{"compound": "Y2SSe2", "space_group": "R-3m, No. 166", "method": "r²SCAN+D3(BJ)", "calculated smallest direct gap [eV]": 2.442}
{"compound": "HgZnS2", "space_group": "Pna2_1, No. 33", "system": "+2% biaxial strain parallel to (001), zero out-of-plane strain", "method": "DD-r²SCANH", "calculated smallest direct gap [eV]": 1.868}
{"compound": "Cs2Ag2SeTe", "space_group": "P-6m2, No. 187", "method": "AM05", "remark": "doubtful: the gap is so narrow that the bands may be crossed or inverted", "calculated smallest direct gap [eV]": 0.138}
{"compound": "InAl2As2Sb", "space_group": "P3m1, No. 156", "method": "PBEsol", "calculated smallest direct gap [eV]": 0.303}
{"compound": "NaCdIrH6", "space_group": "F-43m", "method": "LDA (VWN)", "calculated smallest direct gap [eV]": 3.660}
{"compound": "Mg4SSe3", "space_group": "Pm-3m", "system": "+1.6% uniaxial strain along [110]", "method": "optPBE-vdW", "calculated smallest direct gap [eV]": 1.835}
{"compound": "Be2SSe", "space_group": "P-4m2, No. 115", "system": "+0.8% [110] uniaxial strain", "method": "r2SCAN", "calculated smallest direct gap [eV]": 3.185}
{"compound": "Ba2Ca2SiGeS8", "space_group": "Pm, No. 6", "method": "GAM", "calculated smallest direct gap [eV]": 2.930}
{"compound": "Cd4Zn3S5Te2", "space_group": "R3m, No. 160", "system": "+1% isotropic strain within the (0001) plane", "method": "HISS", "calculated smallest direct gap [eV]": 0.908, "energy relative to the unstrained cell [meV/atom]": 1.551, "mean in-plane stress, positive in tension [GPa]": 0.992}
{"compound": "cadmium diarsenide", "space_group": "I4_122, No. 98", "system": "-4.5% biaxial strain parallel to (110), zero out-of-plane strain", "method": "HSE06", "calculated smallest direct gap [eV]": 1.701, "energy relative to the unstrained cell [meV/atom]": 42.88, "mean in-plane stress, positive in tension [GPa]": -6.720}
{"compound": "HgZnSSe", "space_group": "P3m1, No. 156", "method": "ωB97X", "calculated smallest direct gap [eV]": 4.991}
{"compound": "MgHg3SSe2Te", "space_group": "Cm, No. 8", "method": "r2SCAN", "calculated smallest direct gap [eV]": 0.365}
{"compound": "NbOClBr2", "space_group": "C2, No. 5", "system": "-2.4% [100] uniaxial strain", "method": "HSE06+D3(BJ)", "calculated smallest direct gap [eV]": 3.197, "energy relative to the unstrained cell [meV/atom]": 1.209, "uniaxial stress, positive in tension [GPa]": -0.702}
{"compound": "MgHgS2", "space_group": "P-4m2, No. 115", "method": "evGW@r²SCAN", "calculated smallest direct gap [eV]": 2.529}
{"compound": "carbon", "space_group": "Fd-3m, No. 227", "system": "+1.12% shear, axes [001] and [110]", "lab value": "unstrained C (diamond, Fd-3m): smallest direct gap 7.02 eV (single crystal, 295 K, reflectance)", "method": "HISS", "calculated smallest direct gap [eV]": 7.672, "energy relative to the unstrained cell [meV/atom]": 1.387, "shear stress [GPa]": 7.226}
{"compound": "Sr3AsP", "space_group": "Pmmn", "method": "PBEsol", "calculated smallest direct gap [eV]": 0.827}
{"compound": "CdZnSSe", "space_group": "P3m1, No. 156", "lab value": "Cd0.5Zn0.5S0.5Se0.5 (wurtzite, P63mc): band gap 2.45 eV (film, 300 K, optical transmission)", "method": "DSH", "calculated smallest direct gap [eV]": 2.319}
{"compound": "HgZn4STe4", "space_group": "R3m", "system": "+0.5% uniaxial strain along [1-100]", "method": "r²SCAN50+SOC", "calculated smallest direct gap [eV]": 2.673, "energy relative to the unstrained cell [meV/atom]": 0.139, "uniaxial stress, positive in tension [GPa]": 0.324}
{"compound": "SnGeSTe", "space_group": "R3m, No. 160", "system": "+2.4% biaxial strain parallel to (0001), zero out-of-plane strain", "method": "LDA", "calculated smallest direct gap [eV]": 0.293}
{"compound": "Al4NP3", "space_group": "P3m1, No. 156", "method": "r²SCAN+rVV10", "calculated smallest direct gap [eV]": 0.886}
{"compound": "ZnAlAsS", "space_group": "R3m, No. 160", "system": "+1% isotropic strain within the (10-10) plane", "method": "HSE06", "calculated smallest direct gap [eV]": 2.142}
{"compound": "Th2NAsO", "space_group": "P3m1, No. 156", "system": "+0.5% isotropic strain within the (0001) plane", "method": "PBE0", "calculated smallest direct gap [eV]": 2.443}
{"compound": "AuCuF6", "space_group": "R-3, No. 148", "method": "LDA", "remark": "doubtful: the gap is so narrow that the bands may be crossed or inverted", "calculated smallest direct gap [eV]": 0.323}
{"compound": "BaZnTe2O7", "space_group": "Ama2, No. 40", "method": "HSE06", "calculated smallest direct gap [eV]": 3.746}